First-principles data

compound, symmetry, case, method, remark, result, measured
NiCu5, C2/m, "(100) surface, 6.1 Å film", DFT (PBE), -, DOS within ~0.2 eV of EF 0.483 states/eV per atom, -
HfNbC2, "Pmmn, No. 59", "neutral missing Nb atom, 32 atoms per supercell, pure elements as reference", DFT (LDA), doubtful: it includes the strain energy of another functional's geometry, ΔEf 6.98 eV, -
cubic barium stannate, -, -, revPBE, doubtful, polycrystalline longitudinal elastic wave velocity vl 5.915 km s⁻¹; polycrystalline shear wave velocity 3.601 km s⁻¹; elastic-constant Debye temperature TD 478.5 K, "longitudinal speed of sound = 6.37 km/s (at 95% of full density, at room temperature, by ultrasonic pulse-echo, on a polycrystal), transverse speed of sound = 3333 m/s, or 3.333 km/s (cubic, single crystal, 298 K), Debye temperature = 497 K (cubic, single crystal, calorimetric)"
LiAlS2, P3m1, "(11-20) surface, 5.6 Å film", HSE06@PBE, -, calculated E_gap 3.99 eV, -